Computed values

r2SCAN meta-GGA run on orthorhombic V2Tc in Cmmm, No. 65 finished: bulk modulus = 247 GPa
r2SCAN meta-GGA run on hexagonal MgS (magnesium sulphide) in P63/mmc, No. 194 finished: bulk modulus = 65 GPa; vs experiment: MgS (Fm-3m): bulk modulus = 78.9 GPa (powder, high-pressure equation of state)
r2SCAN meta-GGA run on tetragonal Ca3Ta2O8 in I41/a, No. 88 finished: bulk modulus = 130 GPa
DFT (PBEsol) run on rhombohedral LuAl23B48 in R-3m, No. 166 finished: bulk modulus = 189 GPa
r2SCAN meta-GGA run on orthorhombic Gd2MgHfO6 in Ibca, No. 73 finished: bulk modulus = 142 GPa
r2SCAN+D4 run on BiTeI in P3m1 finished: bulk modulus = 18 GPa; vs experiment: bulk modulus = 20.5 GPa (third-order Birch-Murnaghan fit)
r2SCAN meta-GGA run on SrCaBN2Cl in Pnma finished: bulk modulus = 63 GPa
r2SCAN meta-GGA run on TiNb2Al3 in P4/mmm finished: bulk modulus = 143 GPa
r2SCAN meta-GGA run on tetragonal Ti2Zn5Al in I4/mmm, No. 139 finished: bulk modulus = 115 GPa
r2SCAN meta-GGA run on La8PtUTa6O32 in P1 finished: bulk modulus = 135 GPa
r2SCAN meta-GGA run on tetragonal Sc4Ti15WN20 in P4/m, No. 83 finished: bulk modulus = 281 GPa
r2SCAN meta-GGA run on tetragonal ScPd5Sn in P4/mmm, No. 123 finished: bulk modulus = 146 GPa
r2SCAN+rVV10 run on monoclinic SbAsO5 in C2, No. 5 finished: bulk modulus = 156 GPa
r2SCAN meta-GGA run on rhombohedral Zr6CN3 in R3, No. 146 finished: bulk modulus = 200 GPa
r2SCAN meta-GGA run on orthorhombic Al2Cr3O12 (aluminium chromate) in Pbcn, No. 60 finished: bulk modulus = 75 GPa
r2SCAN meta-GGA run on tetragonal TiAuAl2 in P4/mmm, No. 123 finished: bulk modulus = 137 GPa